With HSE06@PBE, we obtain for the (100) t-zirconia surface (3.6 Å film) a CBM depth below vacuum of 1.9 eV. In experiments on ZrO2 (phase not stated), the electron affinity is 2.4 eV. Calculations on tetragonal lanthanum copper oxysulfide (P4/nmm) with SevenNet-l3i5 (machine-learned potential) yield an average volume per atom of 17 Å3/atom. Measurements on it find a volume of 17.00 Å³/atom (diffraction). Calculations on a Zn-on-Sb substitution in cubic CsRbAgSbCl6 (F-43m) (1 in 4) with mBJ yield a calculated largest energy gap near the Fermi level of 2.042 eV and a calculated energy separation between the highest filled and lowest empty states of 0.000 eV. Calculations on triclinic Cs3KTl4O4 (P1) with DFT (r2SCAN) yield a largest normal-mode wavenumber at the simulation cell's Brillouin-zone center of 371.2 cm-1 and a mixing energy relative to KTlO and CsTlO in the C2/m structure of 9.257 meV atom⁻¹. Calculations on the (11-20) trigonal InGaAlAs3 surface (P3m1) (8.3 Å film) with DFT-PBE yield a surface formation energy of 0.5 J/m^2. With HSE06@PBE, we obtain for the (100) t-hafnium oxide surface (8.9 Å film) a calculated band gap of 4.9 eV. Measurements on bulk HfO2 (amorphous) find a band gap of 5.7 eV (electron energy loss spectroscopy). Calculations on β-lead fluoride with optB88-vdW yield an average volume per atom of 18 Å3/atom. Experiment gives it a volume of 18.02 Å³/atom (diffraction). Calculations on the (11-20) rhombohedral CoCu surface (R-3m) (5.0 Å film) with DFT-PBE yield a magnetization M of 0.9 μB per atom. With DFT (LDA), we obtain for a (110) surface slab of tantalum (about 14 Å thick, with Ti for the outermost Ta) (remark: doubtful) a work function of 4.4 eV. Calculations on the (110) tetragonal PtAl surface (P4/mmm) (11.4 Å film) with DFT-PBEsol yield a calculated band gap of 0.0 eV. Experimentally, bulk PtAl (cubic chiral B20 (FeSi type), P213) has a band gap of 0 eV (metallic, no gap). Calculations on orthorhombic PtCu5 (Cmmm) with MEAM (force field) yield a Voigt–Reuss–Hill shear modulus of 47.50 GPa, an aggregate Young's modulus Y (VRH) of 129.1 GPa, a Poisson's ratio (Hill) of 0.359, a longitudinal wave speed c_L in a polycrystal of 4.346 km s⁻¹, a shear sound speed (polycrystalline) of 2.037 km s⁻¹ and a Debye temperature from elastic constants of 295.0 K. With DFT-PBEsol, we obtain for the (110) surface of GaAlAs2 (Pmn21) (7.2 Å film) an average nearest-neighbour interatomic distance of 2.500 Å, a film thickness measured between the outermost atomic centers of 6.994 Å and a minimum distance between any two atoms of 2.390 Å. With HSEsol, we obtain for the (11-20) surface of ScY2AlO6 (P-6m2) (7.1 Å film) a calculated E_g^dir of 4.615 eV. With DFT (LDA), we obtain for tetragonal BaCaHf2O6 (I-42m) a cell parameter a of 5.655 Å, a unit-cell edge length c of 8.234 Å, a density of 7.950 g/cm^3, an average nearest-neighbour interatomic distance of 2.162 Å and an avg. distance from Hf to its 6 NNs of 2.059 Å. With DFT (LDA), we obtain for cubic ordered GaSb0.25As0.75 (P-43m) (remark: doubtful) a density of 5.527 g/cm^3. Calculations on the (100) surface of MgSiO3 (C2/m) (12.3 Å film) with vdW-DF yield a CBM depth below vacuum of 3.1 eV. With DFT-PBE, we obtain for the (110) cubic indium nitride surface (7.1 Å film) an average nearest-neighbour interatomic distance of 2.129 Å, a film thickness measured between the outermost atomic centers of 5.464 Å and a minimum distance between any two atoms of 2.087 Å. With DFT (r2SCAN), we obtain for Sn3ZnO4 (Cmmm) a density of electronic states g(E) within roughly 0.4 eV on either side of the Fermi level of 0.213 states/eV per atom. Calculations on the (001) cubic tin disulfide surface (Fd-3m) (7.8 Å film) with DFT-PBE yield a CBM depth below vacuum of 4.7 eV. When SnS2 (2H polytype, hexagonal layered, P-3m1) is measured, the electron affinity is 4.16 eV (single crystal, (001) face, 300 K, IPES and XPS secondary electron cut-off). Calculations on a Ti-on-Nb substitution in tetragonal ordered Ta0.5Nb0.5C (P4/mmm) (1 in 8) with DFT (r2SCAN) yield a cell parameter a of 3.158 Å, a unit-cell edge length c of 4.466 Å, an average distance from the impurity site to the 6 nearest atoms of 2.204 Å and a change in average atomic volume of -0.528 %. With WC, we obtain for the (111) simple cubic germanium surface (9.2 Å film) a density of electronic states g(E) within roughly 0.2 eV on either side of the Fermi level of 0.693 states/eV per atom. Calculations on an atomically thin sheet of ordered InS0.5Se0.5 with HSE06@PBE (remark: doubtful) yield a CBM depth below vacuum of 4.5 eV. Calculations on an atomically thin sheet of monoclinic ordered Sb2Se1.5Te1.5 (P2/m) (1 layer) with DFT (r2SCAN) yield an E_vac − E_VBM of 5.1 eV. Calculations on the (110) orthorhombic FeNiB surface (Fmmm) (5.3 Å film) with DFT (LDA) yield a magnetization M of 0.8 μB per atom. Calculations on gamma-silicon nitride (Fd-3m) with rSCAN yield a calculated band gap of 4.0 eV. In experiments on it, the band gap is 4.8 eV (cubic spinel, powder, soft X-ray absorption and emission spectroscopy). With DFT-PBE, we obtain for Ge3Sn2SiN8 (R-3m) an elastic constant C33 of 446.0 GPa, an elastic constant C44 of 107.2 GPa, a largest normal-mode wavenumber at the simulation cell's Brillouin-zone center of 817.1 cm-1, a mixing energy relative to Ge3Si3N8 and Ge3Sn3N8 in the R-3m structure of -12.27 meV atom⁻¹, a Poisson's ratio (Hill) of 0.242 and an estimated Vickers hardness (empirical correlation) of 18.94 GPa. Calculations on a neutral Al vacancy (site 1 of 4) in Al4N2SbP (Pm) (32-atom cell) with DFT-PBE yield a density of electronic states g(E) within roughly 0.4 eV on either side of the Fermi level of 0.159 states/eV per atom. With PET-OMat-S (machine-learned potential), we obtain for a S-on-N substitution in rock-salt hafnium nitride (Fm-3m) (1 in 16) an energy of substitution of 2.9 eV. With DFT-PBEsol, we obtain for rhombohedral gadolinium oxide (R-3c) an average volume per atom of 15 Å3/atom. Experiment gives Gd2O3 (Ia-3) a volume of 15.70 Å³/atom (diffraction). With DFT-PBEsol, we obtain for a Mn-on-Ag substitution in tetragonal LiAgGa2Te4 (I-4) (1 in 4) an energy of substitution of 1.1 eV. Calculations on Cs4Bi2AsCl3 (Cm) with DFT-PBEsol yield a ΔE_f of -1.0 eV per atom. Calculations on the (0001) 2H-silicon surface (9.5 Å film, hydrogen-capped) with hybrid DFT (HSE06) yield a calculated E_g^dir of 2.125 eV. Measurements on bulk Si (Fd-3m) find a smallest direct gap of 3.4 eV (300 K).